Computed values

- CH3Cl in #14, P = 4 GPa: r2SCAN+D3(BJ) mean electron mass 1.22 electron masses
- K2CdTiO4 in #82, [001]–[110] shear strain: +2.25%: r2SCAN+D3(BJ)-ATM mean electron mass 0.71 electron masses
- Pb4CdTe5 in #12: LDA (remark: doubtful: the gap is so narrow that the bands may be inverted) mean electron mass 0.13 electron masses
- zinc sulphide (ZnS) in #186, under uniaxial strain of +1.5% in the [1-100] direction: PBEsol mean electron mass 0.17 electron masses [lab value: unstrained ZnS (F-43m): electron mass = 0.2 m_e (infrared cyclotron resonance in pulsed fields)]
- RbAlSe2O8 in #164: PBEsol mean electron mass 0.49 electron masses
- Ga5AlP2Sb4 in #5, -1.6% biaxial strain parallel to (001): PBEsol mean electron mass 0.07 electron masses
- Ba2MgBi2 in #36, under uniaxial strain of -2.4% in the [010] direction: r²SCAN mean electron mass 0.13 electron masses
- PbPdSe2O6 in #15: PBEsol mean electron mass 1.91 electron masses